We ran r2SCANh on CuCoO(PO₄) [C2/c] and found that its theoretical Eg (direct) is 2.10 eV and its mass density is 4.53 g cm⁻³. We ran r2SCAN+U on FeAsO₄ [I4₁md] and found that its theoretical Eg (direct) is 1.36 eV. We ran DFT (PBE) on TlAg₃S₂ [P3̄m1] and found that its theoretical Eg (direct) is 1.59 eV. We ran r2SCAN+U on CoNbF₆ [P1̄] and found that its theoretical Eg (direct) is 0.84 eV. We ran r2SCAN+rVV10 on Cr₂CF₂ [P6₃mc] and found that its theoretical Eg (direct) is 1.98 eV. We ran hybrid DFT (HSE06) on MgAl₂H₈ [P2] and found that its theoretical Eg (direct) is 4.64 eV. We ran r2SCANh on LiMo₃Se₃ [P3̄] and found that its theoretical Eg (direct) is 0.66 eV and its mass density is 5.96 g cm⁻³. We ran hybrid DFT (HSE06) on AgHg₂Xe₂I₅ [Cm] and found that its theoretical Eg (direct) is 2.20 eV. When MnIBr [P3m1] is calculated with r2SCAN+rVV10, the theoretical Eg (direct) is 2.66 eV. We ran DFT (r2SCAN) on Li₄NiFe₃O₈ [C2] and found that its theoretical Eg (direct) is 0.80 eV. When NOCl₂ [P2₁] is calculated with r2SCAN+D3, the theoretical Eg (direct) is 1.89 eV. We ran r2SCAN+U on NiCo₂O₃ [P3̄m1] and found that its theoretical Eg (direct) is 3.20 eV. We ran hybrid DFT (HSE06) on Cs₃Au₃Bi₂ [R3̄m] and found that its theoretical Eg (direct) is 1.76 eV. When TbMoO₄Cl [C2/m] is calculated with hybrid DFT (HSE06) (remark: 4f levels left out), the theoretical Eg (direct) is 4.24 eV. When YbHfO₃ [Pnma] is calculated with hybrid DFT (HSE06), the theoretical Eg (direct) is 2.41 eV, the mass density is 10.24 g cm⁻³ and the energy above the lowest-energy combination of other phases is -43 meV per atom. We ran DFT (PBE) on wurtzite BaO and found that its theoretical Eg (direct) is 2.55 eV. As measured, BaO (NaCl type, Fm-3m) has a smallest direct gap of 3.98 eV (single crystal, 2 K, direct gap at X point). When CsY₅CoI₈ [P2/m] is calculated with DFT (r2SCAN), the theoretical Eg (direct) is 0.40 eV. When Hg5S3 [C2] is calculated with HSE06+D3, the theoretical Eg (direct) is 1.70 eV, the theoretical Eg (with SOC) is 0.85 eV, the mass density is 9.56 g cm⁻³ and the energy above the lowest-energy combination of other phases is 48 meV per atom. When Tl₃AsO₃ [P6₃] is calculated with hybrid DFT (HSE06), the theoretical Eg (direct) is 2.73 eV and the mass density is 6.74 g cm⁻³. When SbBO3 [Cc] is calculated with r2SCAN+D4, the theoretical Eg (direct) is 4.38 eV. We ran hybrid DFT (HSE06) on Cu₃BeI₅ [P1] and found that its theoretical Eg (direct) is 3.37 eV. When LiNbN2 [R-3m] is calculated with hybrid DFT (HSE06), the theoretical Eg (direct) is 2.29 eV. We ran hybrid DFT (HSE06) on vacancy-ordered double perovskite Cs₂PtBr₆ and found that its theoretical Eg (direct) is 2.22 eV. In the lab, Cs2PtBr6 (Fm-3m) shows an optical gap of 1.88 eV (powder). We ran hybrid DFT (HSE06) on Pt₅Te₂Cl₈ [C2/m] and found that its theoretical Eg (direct) is 2.17 eV.